AsF3 [Fm-3m] by hybrid DFT (HSE06) => computed band gap 3.9 eV
Sr2TeSeV4O16 [C2/m], at 1.5 GPa by DFT (PBEsol) => volume 15 Å³ per atom
monoclinic MnAuSe₄ [P2/m, no. 10], moments aligned in the same direction by TM => density of states within about 0.4 eV of the Fermi level 0.359 states/eV per atom, spin polarisation near the Fermi level -52.01 %, largest spin moment on one atom 2.283 μB
CrTe2 [Pnnm], +0.5% biaxial strain in the (001) plane by DFT (PBEsol) (remark: not the ground state) => net moment 0.0 μB per atom [experimental value: unstrained CrTe2 (P-3m1): saturation moment per atom = 0.5667 μB]
C5H11NO2 [P21/c] by r2SCAN+D3(BJ)-ATM => mean electron mass 1.53 electron masses
rhombohedral CuHfO₃ [R3̄, no. 148] by DFT (PBEsol) => volume 11 Å³ per atom
orthorhombic Ag₁₂In₃Au [Fmm2, no. 42] by hybrid DFT (HSE06) => computed band gap 0.0 eV
demicheleite-(I) (BiSI) [Pnma] by PET-MAD-S 1.6+D3(BJ) (machine-learned potential) => volume 31 Å³ per atom [experimental value: volume = 29.62 Å³/atom (diffraction)]